Computed values

DFT (PBEsol) gives BaAg₂CuF₈ in I4̄ an E_form of -1.84 eV/atom. DFT (r2SCAN) gives MnFeCo₃Ni₂Pd in C2/m a magnetization M of 1.74 Bohr magnetons per atom. DFT (PBEsol) gives NpSn3 in Pm-3m (+4.5% biaxial strain in the (001) plane, other dimensions held) a mean nearest-neighbour (NN) spacing of 3.302 Å, a minimum first-shell distance around Np of 3.302 Å and a distance from Np to its farthest first-shell neighbor of 3.374 Å. hybrid DFT (HSE06) predicts that orthorhombic perovskite strontium zirconium oxide in Pnma (+2.4% strain applied along the [100] axis) has a volume per atom of 13.9 Å3/atom. Measurements on unstrained SrZrO3 (Pnma) find a volume of 13.79 Å³/atom (diffraction). PET-OMat-S (machine-learned potential) gives HfTiRuFe in P4mm a volume per atom of 15.1 Å3/atom. hybrid DFT (HSE06) predicts that AuInS2 in P42/m (+1% biaxial strain in the (001) plane, other dimensions held) has an electron effective mass m* of 1.13 m_0. hybrid DFT (HSE06) gives RhBiSe in P2₁3 (1.5 GPa) an onset of the high-absorption region (α ≥ 10/μm) of 1.432 eV, a reflectivity at 589 nm of 49.98 %, a n(589 nm) of 4.620, a 589 nm extinction coefficient of 2.316, a n(193 nm) of 1.239 and a 193 nm extinction coefficient of 2.081. HSE06+D3 predicts that carbon disulphide in Cmce (0.5 GPa) has a unit cell dimension a of 6.383 Å, a lattice constant b of 5.430 Å, a unit cell dimension c of 9.234 Å, a density of 1.580 g/cm³, a mean nearest-neighbour (NN) spacing of 1.542 Å and a minimum first-shell distance around C of 1.542 Å. When CS2 (Cmce) is measured, a = 6.344, b = 5.524, c = 8.997 Å (single crystal, 143 K, single-crystal X-ray diffraction, on the paper's own axes). When CS2 (Cmce) at ambient pressure is measured, the density is 1.554 g/cm³. r2SCAN+rVV10 predicts that Ti2CoNiGe2 in Pmc21 (on the lattice of Ti2CoIrGe2) has a DOS within ~0.4 eV of E_F of 0.731 states/eV per atom. rVV10 gives C31H19N3 in Cc (at 3 GPa) a volume per atom of 8.6 Å3/atom. Experiment gives C31H19N3 (Cc) at ambient pressure a volume of 10.31 Å³/atom (102 K, diffraction). hybrid DFT (HSE06) gives Ba₃Tl₂P₄ in C2/c a computed energy gap of 1.27 eV. PBEsol+D3 predicts that SrGaSiH in P3m1 has a computed energy gap of 0.18 eV. DFT (r2SCAN) predicts that Mn₂NiWO₆ in R3 has a computed lowest unoccupied minus highest occupied band energy on the Brillouin-zone sampling grid (can exceed the band gap, 0 if smaller than 0.1 eV) of 1.38 eV. PET-OMAD-S (machine-learned potential) predicts that Ir4Rh4Zn4Al3Ga in P-42m has a bulk modulus K of 208 GPa. DFT (PBEsol) predicts that ordered Ca₄Mg₂.₅Zn₀.₅ in Cmmm (4 GPa) has a DOS within ~0.4 eV of E_F of 0.776 states/eV per atom. r2SCAN+rVV10 gives C₄H₈N₂O₂Se in P1̄ (+3% strain applied along the [010] axis) a volume per atom of 9.6 Å3/atom.